Within HSE, ZrNb2 (Cmcm) is found to have a mean density of states in a window of roughly ±0.2 eV centred on E$_{F}$ of 0.995 states/eV per atom.
Within PET-OMat-S (machine-learned potential), V3W2Al (P4/mmm) is found to have a C44 of 68.06 GPa, a Poisson's ratio (Voigt–Reuss–Hill average) of 0.324, a longitudinal acoustic velocity (polycrystalline average) of 5.312 km s⁻¹, a shear sound speed (polycrystalline) of 2.708 km s⁻¹ and a Θ$_{D}$ (elastic) of 369.1 K.
Within HSE, orthorhombic MnCoPtNi (Pmmm) (+0.75% isotropic strain within the (001) plane) is found to have a calculated energy gap of 0.00 eV.
tetragonal Li$_{2}$CoSnS$_{4}$ (I-42m) was studied in r²SCAN+rVV10, where its electron band mass equals 0.90 m_0.
hexagonal AgRu$_{2}$ (P6$_{3}$/mmc) was studied in GGA-PBEsol, where its mass density equals 11.81 g/cm^3, its mean nearest-neighbour (NN) spacing equals 2.589 Å, its a-axis lattice constant equals 2.716 Å, its lattice constant c equals 13.65 Å and its average distance from the Ru site to its 12 nearest neighbors equals 2.711 Å.
hexagonal Co$_{4}$PtNi (P6/mmm) (under 3 GPa) was studied in GGA-PBEsol, where its mean density of states in a window of roughly ±0.2 eV centred on E$_{F}$ equals 1.067 states/eV per atom, its spin polarisation near the Fermi level equals -74.21 % and its largest local spin magnetic moment μ$_{spin}$ equals 1.770 Bohr magnetons.
Within ωB97X, polar orthorhombic ZrO$_{2}$ ([001], [010] shear strain component = +1.2%) is found to have a calculated energy gap of 10.73 eV. When unstrained ZrO2 (phase not stated) is measured, the band gap is 5.8 eV.
rock-salt InP (Fm-3m) (-2.25% uniaxial strain parallel to [111]) was studied in optB86b-vdW, where its mean density of states in a window of roughly ±0.2 eV centred on E$_{F}$ equals 0.544 states/eV per atom, its mean Fermi velocity ⟨v$_{F}$⟩ equals 7.181 10⁵ m/s, its strain energy E$_{s}$ equals 3.036 meV/atom and its applied uniaxial stress (σ > 0 for tension) equals -1.943 GPa.
Within MACE-MPA-0 (machine-learned potential), cubic Na$_{3}$TeF (Pm-3m) is found to have an average volume per atom of 21.4 Å3/atom.
Within GGA-PBEsol, tetragonal TiHf$_{2}$Ga (P4/mmm) is found to have a B$_{0}$ of 120 GPa.
Within DD-r²SCANH, cubic ZnO$_{2}$ (Pa-3) (biaxially strained by +1% in the (110) plane, cell otherwise fixed) (remark: doubtful: the k-points may have missed a band edge, or a crossing of bands) is found to have a calculated energy gap of 5.70 eV. In experiments on ZnO2 (Pa-3), the band gap is 4.6 eV (nanostructure, optical absorption).
Within vdW-DF2, TiIrRhCu (F-43m) is found to have a mean density of states in a window of roughly ±0.2 eV centred on E$_{F}$ of 0.947 states/eV per atom and a mean Fermi velocity ⟨v$_{F}$⟩ of 2.989 10⁵ m/s.